Calculated properties

Within DFT (r2SCAN), Ga substituting for Hg in Cd5HgSeTe5 (space group P3m1) (1 in 4) is found to have a cell parameter a of 4.593 Å, a c-axis lattice parameter of 22.46 Å, an average of the 4 shortest interatomic distances from the doping site of 2.725 Å and a volume change per atom of -0.081 %.
ScBr2I (space group C2/m) was studied in r2SCAN+D3(BJ), where its cell parameter a equals 6.708 Å, its b-axis length equals 12.20 Å and its c-axis lattice parameter equals 6.763 Å.
The point defect Sc_Sr in Al3Sr3Ge2SbO14 (space group P321) (on 1 of 6 sublattice sites) was studied in DFT (r2SCAN), where its cell parameter a equals 8.147 Å, its c-axis lattice parameter equals 5.116 Å, its average of the 8 shortest interatomic distances from the doping site equals 2.372 Å and its volume change per atom equals -2.872 %.
Sn4CoRuCa2 (space group Pm) was studied in DFT (r2SCAN), where its cell parameter a equals 4.256 Å, its b-axis length equals 7.441 Å, its c-axis lattice parameter equals 5.881 Å, its density ρ equals 6.838 g/cm3, its average nearest-neighbor distance ⟨d_NN⟩ equals 2.755 Å and its mean interatomic distance between cobalt and its 9 nearest neighbouring atoms equals 2.835 Å.
Within DFT (r2SCAN), V substituting for Al in AlSb (space group F-43m) (1 in 16) is found to have a cell parameter a of 6.181 Å, an average of the 4 shortest interatomic distances from the doping site of 2.686 Å and a volume change per atom of 0.223 %.
Within hybrid DFT (HSE06), Ag3SbSe3 (space group R-3) is found to have a cell parameter a of 7.515 Å and a c-axis lattice parameter of 21.10 Å.
The point defect In_Ga (next to 4 N) in AlGa2N2P (space group P3m1) (on 1 of 8 sublattice sites) was studied in DFT-PBEsol, where its cell parameter a equals 3.382 Å, its c-axis lattice parameter equals 8.535 Å, its average of the 4 shortest interatomic distances from the doping site equals 2.168 Å and its volume change per atom equals 2.562 %.
Within DFT (r2SCAN), Zn substituting for Au in PdAuAg6 (space group P-6m2) (1 in 6) is found to have a cell parameter a of 5.751 Å, a c-axis lattice parameter of 4.720 Å, an average of the 12 shortest interatomic distances from the doping site of 2.851 Å and a volume change per atom of -0.454 %.
Within DFT (r2SCAN), AgSr8 (space group I4/mmm) is found to have a cell parameter a of 14.07 Å, a c-axis lattice parameter of 4.487 Å, a density ρ of 3.024 g/cm3, an average nearest-neighbor distance ⟨d_NN⟩ of 3.804 Å and a min. internuclear distance of 3.673 Å.
Ag6RbCsTe4 (space group C2/m) was studied in hybrid DFT (HSE06), where its cell parameter a equals 18.04 Å, its b-axis length equals 6.154 Å, its c-axis lattice parameter equals 10.66 Å, its density ρ equals 4.779 g/cm3, its average nearest-neighbor distance ⟨d_NN⟩ equals 2.873 Å and its interaxial angle β in the conventional cell equals 126.1 degrees.
Within DFT (r2SCAN), Hf substituting for La (site 4 of 4) in La4Au3Ag (space group Pm) (1 in 16) is found to have a cell parameter a of 5.905 Å, a b-axis length of 4.875 Å, a c-axis lattice parameter of 7.586 Å, an average of the 7 shortest interatomic distances from the doping site of 2.967 Å and a volume change per atom of -2.052 %.
Within DFT-PBEsol, the point defect O_F (next to 1 Sn) in SnPbRb2F6 (space group R3) (on 1 of 24 sublattice sites) is found to have a cell parameter a of 6.718 Å, a c-axis lattice parameter of 15.24 Å, a mean shortest interatomic distance from the doping site of 2.021 Å and a volume change per atom of -2.322 %.
The point defect In_Hg in Zn2HgMgS4 (space group I-42m) (on 1 of 4 sublattice sites) was studied in DFT (r2SCAN), where its cell parameter a equals 5.566 Å, its c-axis lattice parameter equals 11.38 Å, its average of the 4 shortest interatomic distances from the doping site equals 2.614 Å and its volume change per atom equals 1.150 %.
Within DFT (r2SCAN), the point defect Sb_Mg in wurtz-stannite Cu2MgSiS4 (on 1 of 4 sublattice sites) is found to have a cell parameter a of 7.670 Å, a b-axis length of 6.399 Å, a c-axis lattice parameter of 6.214 Å, an average of the 4 shortest interatomic distances from the doping site of 2.781 Å and a volume change per atom of 2.289 %.
Within DFT-PBEsol, the point defect Cl_Br in TiTlCs2Br6 (space group I4/mmm) (on 1 of 18 sublattice sites) is found to have a cell parameter a of 7.989 Å, a c-axis lattice parameter of 11.19 Å, a mean shortest interatomic distance from the doping site of 2.360 Å and a volume change per atom of -0.678 %.
The point defect Cl_Se (next to 6 Sn) in Sn2SrSe3 (space group P-3m1) (on 1 of 12 sublattice sites) was studied in DFT (r2SCAN), where its cell parameter a equals 4.398 Å, its c-axis lattice parameter equals 10.41 Å, its average of the 6 shortest interatomic distances from the doping site equals 3.106 Å and its volume change per atom equals 0.720 %.
Within DFT (r2SCAN), the point defect Ga_Zn in zinc indium selenide (ZnIn2Se4) (space group I4_1/amd) (on 1 of 4 sublattice sites) is found to have a cell parameter a of 7.930 Å, a c-axis lattice parameter of 11.19 Å, an average of the 4 shortest interatomic distances from the doping site of 2.499 Å and a volume change per atom of 0.966 %.
A (10-10) film of Ta2Fe3Co (about 12 Å thick (on the ordered crystal's own axes)) was studied in DFT-PBEsol, where its cell parameter a equals 4.685 Å, its b-axis length equals 7.809 Å, its average nearest-neighbor distance ⟨d_NN⟩ equals 2.435 Å and its height difference Δz between the highest and lowest atoms equals 10.88 Å.
Within DFT-PBEsol, the point defect Fe_Mn (12-fold site) in Mn2Ge (space group I4/mmm) (Fe doping level: 5%) is found to have a cell parameter a of 3.519 Å, a c-axis lattice parameter of 12.32 Å, an average of the 12 shortest interatomic distances from the doping site of 2.545 Å and a volume change per atom of 0.412 %.
Within DFT (r2SCAN), the point defect Se_Sb in BeNaSb (space group P6_3/mmc) (on 1 of 8 sublattice sites) is found to have a cell parameter a of 4.114 Å, a c-axis lattice parameter of 9.332 Å, an average of the 3 shortest interatomic distances from the doping site of 2.315 Å and a volume change per atom of -1.552 %.
Within hybrid DFT (HSE06), the point defect Ga_Pb in Hf2PbBaO6 (space group Amm2) (on 1 of 4 sublattice sites) is found to have a cell parameter a of 8.288 Å, a b-axis length of 5.896 Å, a c-axis lattice parameter of 5.919 Å, a mean shortest interatomic distance from the doping site of 2.027 Å and a volume change per atom of -0.026 %.
Within DFT (r2SCAN), In2AsSb (space group P1) is found to have a cell parameter a of 4.471 Å, a b-axis length of 7.757 Å and a c-axis lattice parameter of 7.772 Å.
The point defect Al_Si (site 2 of 2) in Mn4ZrCaSi4 (space group P4/mmm) (on 1 of 16 sublattice sites) was studied in DFT-PBEsol, where its cell parameter a equals 3.783 Å, its c-axis lattice parameter equals 10.36 Å, its average of the 5 shortest interatomic distances from the doping site equals 2.450 Å and its volume change per atom equals 0.840 %.
Within DFT (r2SCAN), Zn substituting for Mg in Mg2NiCu3 (space group R-3m) (1 in 8) is found to have a cell parameter a of 4.830 Å, a c-axis lattice parameter of 12.06 Å, an average of the 16 shortest interatomic distances from the doping site of 2.861 Å and a volume change per atom of -1.182 %.
Within DFT (r2SCAN), A15 AuTa3 is found to have a cell parameter a of 5.210 Å, a density ρ of 17.38 g/cm3, an average nearest-neighbor distance ⟨d_NN⟩ of 2.682 Å and a mean interatomic distance between gold and its 12 nearest neighbouring atoms of 2.912 Å. In the lab, it shows a = 5.22 Å (diffraction).
Within DFT (r2SCAN), the point defect As_Se (next to 2 Ag, 3 Ca and 1 Y) in AgYCa2Se4 (space group P2/m) (on 1 of 16 sublattice sites) is found to have a cell parameter a of 7.179 Å, a b-axis length of 4.147 Å, a c-axis lattice parameter of 7.186 Å, an average of the 6 shortest interatomic distances from the doping site of 2.849 Å and a volume change per atom of -0.042 %.
The point defect Zr_W (next to 2 Mo, 1 Nb and 5 W) in MoW4Nb (space group C2/m) (on 1 of 24 sublattice sites) was studied in DFT (r2SCAN), where its cell parameter a equals 9.567 Å, its b-axis length equals 4.526 Å, its c-axis lattice parameter equals 5.512 Å, its average of the 8 shortest interatomic distances from the doping site equals 2.819 Å and its volume change per atom equals 0.882 %.
The point defect Au_In (site 2 of 2) in In3Te4 (space group R-3m) (on 1 of 12 sublattice sites) was studied in r2SCAN+D3(BJ), where its cell parameter a equals 4.260 Å, its c-axis lattice parameter equals 40.63 Å, its average of the 6 shortest interatomic distances from the doping site equals 2.903 Å and its volume change per atom equals -1.692 %.
Nb4Ti2CN5 (space group P1) was studied in DFT (r2SCAN), where its cell parameter a equals 4.366 Å, its b-axis length equals 5.361 Å and its c-axis lattice parameter equals 6.186 Å.
The point defect Cd_In (site 2 of 5) in AlIn5PSb5 (space group P1) (on 1 of 20 sublattice sites) was studied in DFT (r2SCAN), where its cell parameter a equals 4.494 Å, its b-axis length equals 9.011 Å, its c-axis lattice parameter equals 10.11 Å, its average of the 4 shortest interatomic distances from the doping site equals 2.745 Å and its volume change per atom equals -0.261 %.
Within DFT (r2SCAN), the point defect Co_Au (site 2 of 4) in In2AgAu9 (space group P4/mmm) (on 1 of 18 sublattice sites) is found to have a cell parameter a of 4.128 Å, a c-axis lattice parameter of 12.57 Å, an average of the 12 shortest interatomic distances from the doping site of 2.907 Å and a volume change per atom of -1.191 %.
Within DFT (r2SCAN), AlGa4P5 (space group R3m) is found to have a cell parameter a of 3.857 Å and a c-axis lattice parameter of 47.22 Å.